Computed values

| compound | space group | system | method | calculated energy gap [eV] | observed |
|---|---|---|---|---|---|
| orthorhombic tridymite (SiO2) | C2221 | +4.5% uniaxial strain along [010] | GW (G₀W₀@PBEsol) | 8.63 | unstrained SiO2 (α-quartz, P3121): band gap 8.9 eV |
| scandium niobate | P-4m2, #115 | - | GW (G₀W₀@LDA) | 3.12 | ScNbO4 (monoclinic wolframite-type, P2/c): band gap 4.8 eV (powder, UV-vis diffuse reflectance) |
| PtNi3Si4 | Pm, #6 | biaxial ε∥ = +1.5%, (001) plane | AM05 | 0.00 | - |
| ordered Ge0.5Si0.5O2 | P2_1/c, #14 | - | PBE | 2.80 | - |
| layered hexagonal aluminum nitride | P6_3/mmc, #194 | +1.5% (10-10) biaxial strain, out-of-plane dimension fixed | HSE06@PBE | 4.24 | unstrained AlN (phase not stated): band gap 6.2 eV (extrapolated to 0 K, Varshni fit) |
| insizwaite (platinum dibismuthide) | - | - | HSE06+D3(BJ)-ATM | 0.00 | band gap 0 eV (β, a metal, no gap) |
| SiC7 | P-43m, #215 | - | PBEsol | 2.51 | - |
| IrNi3Ge2Si2 | Pm, #6 | biaxial ε∥ = +3%, (001) plane | PBEsol | 0.00 | - |
| Al2Ga6Te3Se3S2 | Pm, #6 | external pressure of 4.5 GPa | HSE06@PBE | 1.12 | - |
| Ag2PbAsI | P3m1 | - | PBEsol | 0.34 | - |
| Cd5Zn2SSe6 | R3m, #160 | +4.5% (10-10) biaxial strain, out-of-plane dimension fixed | PBEsol | 0.26 | - |
| ordered Hf0.5Zr0.5S2 | - | 2D sheet | HSE06 | 1.93 | - |
| In2AlBN4 | P3m1, #156 | external pressure of 8 GPa | LDA | 0.84 | - |
| sodium iron trifluoride | Cmcm, #63 | ferromagnetic order | r²SCAN | 1.00 | - |
| wurtzite AlP | P63mc | - | PBE0@PBE | 3.32 | AlP (zincblende, F-43m): band gap 2.45 eV (298 K, indirect) |
| CdNi3O4 | Pm-3m, #221 | +0.5% [111] uniaxial strain | LDA | 0.00 | - |
| CdZn2Te3 | Cm, #8 | Cm chemical order, 39% hetero-pairs | HSE06@PBE | 1.62 | - |
| defect chalcopyrite cadmium gallium selenide | I-4, #82 | - | HSE06@PBE | 2.26 | band gap 2.43 eV (single crystal, photoelectric measurements) |
| ordered GaSe0.25S0.75 | P3m1, #156 | biaxial ε∥ = +0.75%, (0001) plane | PBE0@PBE | 2.67 | - |
| silver iodide | Fm-3m, #225 | - | HSE06@PBE | 1.76 | AgI (P63mc): band gap 2.8 eV |
| PbTiCSe | R3m | -0.75% biaxial strain in the (0001) plane | rev-vdW-DF2 | 0.42 | - |
| BiSbTe3 | Cc, #9 | - | HSE06@PBE | 0.51 | - |
| GaAlO3 | Cm | +1.6% uniaxial strain along [001], other dimensions held | HSEsol | 4.78 | GaAlO3 (alloy, R-3c): band gap 6.45 eV (film, XPS energy-loss onset) |
| In2PBr | P-6m2, #187 | in the In2PCl lattice | HSE06@PBE | 0.69 | - |
| ordered AlP0.8As0.2 | I-4, #82 | - | PBE | 1.58 | - |
| NaCl-type potassium fluoride | - | - | PBEsol | 6.17 | band gap 10.9 eV (rocksalt, 80 K, direct, Γ15(3/2)-Γ1 interband threshold, optical absorption) |
| Cu2GeP2Cl2 | Fmm2 | - | HSE06 | 0.00 | - |
| W2S3Se | P3m1 | - | GFN1-xTB (tight binding) | 1.57 | - |
| MgPbGe2N4 | Cm | - | PBE | 1.29 | - |
| FeCu3 | P4/mmm, #123 | - | r2SCAN+rVV10 | 0.00 | - |
| Ga3Al2N5 | R3m | -0.75% biaxial strain in the (0001) plane | HSE06 | 3.70 | Al0.4Ga0.6N (alloy, wurtzite, P63mc): band gap 4.22 eV (film, 295 K, optical transmission) |
| YSc6GaN8 | Pm, #6 | - | HSE06 | 1.09 | - |